DFT results

Formula  Space group  System  expt.  Theory  Remark  Result
AuAg  Fd-3m  -  -  PBE+D3  -  mean density of states in a window of roughly ±0.4 eV centred on EF 0.312 states/eV per atom
BaSb2  P21/m  +3% strain along the [010] axis, no transverse cell relaxation  -  PBE  -  ⟨dNN⟩ 3.170 Å; min. Ba–1NN distance 3.564 Å; longest Ba bond length in the first coordination shell 4.594 Å
MoSSe  P-6m2  (0001)-plane biaxial strain: -1.6%  -  PBE+D3(BJ)  -  unit-cell parameter a 3.159 Å; c lattice constant 12.47 Å; ρ 6.377 g/cm³; ⟨dNN⟩ 2.454 Å; min. Mo–1NN distance 2.401 Å; longest Mo bond length in the first coordination shell 2.507 Å
Cr2Te3  P-31c  +1% biaxial strain in the (0001) plane  -  PBEsol  doubtful: the average over energy may be far from the value at the Fermi level itself, and can even change the other way  mean density of states in a window of roughly ±0.4 eV centred on EF 0.409 states/eV per atom
NiAgAl2  R3m  +3% biaxial strain in the (0001) plane  -  PBEsol  -  volume 15.1 Å3/atom
Mg2TiGeO6  R3  (0001)-plane biaxial strain: +1%  -  BLYP  doubtful  hole effective mass mh* harmonically averaged over directions 1.849 mₑ
LiCuGa2Se4  I-4  -  -  r²SCAN  -  hole effective mass mh* harmonically averaged over directions 0.469 mₑ
SnSi2O6  C2  -  -  rigid-ion Morse (force field)  -  bulk modulus B0 22 GPa
NaGaOS  P3m1  -  -  PBE  -  mean density of states in a window of roughly ±0.2 eV centred on EF 0.344 states/eV per atom
W2NbS5Se  -  sheet  -  r²SCAN+rVV10  doubtful  work function Φ 5.72 eV
Nb2CrFe  P4/mmm  -  -  TPSS  -  magnetic moment 0.09 Bohr magnetons per atom
Cd4HfSnO8  P2/m  -  -  SCAN  -  electron band mass 0.21 mₑ
Ni3Fe  C2/m  -  -  r²SCAN  -  calculated VBM–CBM gap 0.00 eV
NbW2Mo3  C2/m  (010)-plane biaxial strain: -0.8%  -  PET-MAD-S 1.6 (machine-learned potential)  -  energy relative to the unstrained structure 2.148 meV per atom; mean in-plane stress (negative in compression) -2.718 GPa
LiMg2Co3O8  R3m  -  -  PBEsol  -  formation energy -1.72 eV atom⁻¹
LuGdTe2  R-3m  -  -  LDA (VWN)  doubtful  mean density of states in a window of roughly ±0.2 eV centred on EF 1.110 states/eV per atom; degree of spin polarisation around EF -54.98 %
HfTa2Nb3C6  Cm  -  -  PBEsol  -  mean density of states in a window of roughly ±0.4 eV centred on EF 0.319 states/eV per atom
ZrTiV2O8  Imm2  -  -  MACE-MPA-0 (machine-learned potential)  without LO-TO splitting  highest-frequency Γ mode without LO–TO splitting 716 cm-1
cubic perovskite lead metastannate  Pm-3m  -  PbSnO3 (Fd-3m): volume 15.39 Å³/atom (diffraction)  LDA  doubtful  volume 13.2 Å3/atom
SrGaSb  R3  -  -  PBEsol  -  volume 29.9 Å3/atom
Sn5ZnO6  Pmm2  +2% uniaxial strain along [010]  -  PBE+D3(BJ)  doubtful: the gap is so narrow that the bands may be inverted  electron band mass 0.42 mₑ
HfTiRu2O8  P2/m  -  -  PBE  -  volume 11.3 Å3/atom
Nb4V2C3N3  P3m1  (11-20)-plane biaxial strain: +3%  -  PBEsol  -  volume 10.5 Å3/atom
Bi (bismuth)  P4/nmm  1 GPa  -  optB88-vdW  -  mean density of states in a window of roughly ±0.2 eV centred on EF 0.589 states/eV per atom